HSE06 hybrid DFT predicts that Cu2ZnSnSeTe3 [Cm] has an E_f of -0.39 eV per atom.
As measured, BaZrN2 (P4/nmm) has a band gap of 1.97 eV (polycrystal, optical absorption edge). sX-LDA gives BaZrN2 [P4/nmm] a calculated energy band gap of 1.73 eV.
DFT (PBEsol) gives LiGaSi2O6 [C222] a lowest optical phonon frequency at Γ (imaginary shown as negative) of -33.29 1/cm, a mean electronic dielectric constant ε∞ of 2.518 and an orientationally averaged refractive index in the long-wavelength limit of 1.587.
Experimentally, CdSe0.2Te0.8 (alloy, F-43m) has a band gap of 1.43 eV (photoluminescence). r2SCAN meta-GGA predicts that ordered CdSe0.2Te0.8 [Imm2] has a calculated minimum direct band gap of 1.007 eV.
In the lab, ZnTiO3 (R-3) shows a band gap of 3.1 eV. OFR2 predicts that ilmenite-type ZnTiO3 [R-3] has a calculated energy band gap of 3.15 eV.
r²SCAN+D3(BJ) gives Ti2SnS5Se [P3m1] a lowest optical phonon frequency at Γ (imaginary shown as negative) of 23.83 1/cm.
PBEsol+D3(BJ) predicts that ordered Zn0.6Hg0.4Te [R3m] (remark: doubtful: the gap is so narrow that the bands may be inverted) has an average electron effective mass of 0.03 m₀.
HSE06 hybrid DFT predicts that AuGeAs2 [C2/m] (+0.75% biaxial strain in the (010) plane) has a calculated energy band gap of 0.00 eV.